Computed values

r²SCAN run on Zr2NiRh5B [I4mm, tetragonal] finished: shear elastic modulus = 99 GPa, modulus of elasticity in tension = 260 GPa
GGA-PBE run on YScSeS [P6_3mc, hexagonal] finished: shear elastic modulus = 51 GPa, modulus of elasticity in tension = 127 GPa
r²SCAN run on TiNi2Si2 [I4/mmm, tetragonal] finished: shear elastic modulus = 71 GPa, modulus of elasticity in tension = 188 GPa
r²SCAN run on La3Lu4Th4 [I4/mmm, tetragonal] finished: shear elastic modulus = 26.4 GPa, modulus of elasticity in tension = 65.2 GPa
r²SCAN run on Ta3W3Ge2 [R32] finished: shear elastic modulus = 129 GPa, modulus of elasticity in tension = 328 GPa
GGA-PBE run on SmNi3Sn2 [P6/mmm, hexagonal] finished: shear elastic modulus = 35.1 GPa, modulus of elasticity in tension = 95 GPa
GGA-PBE run on CrSi2 [I4/mmm, tetragonal] finished: shear elastic modulus = 171 GPa, modulus of elasticity in tension = 398 GPa [measured: CrSi2 (P6222): shear modulus 153.3 GPa (single crystal), Young's modulus 354.6 GPa]
r²SCAN run on Na2UO4 [Cmmm] finished: shear elastic modulus = 28 GPa, modulus of elasticity in tension = 69 GPa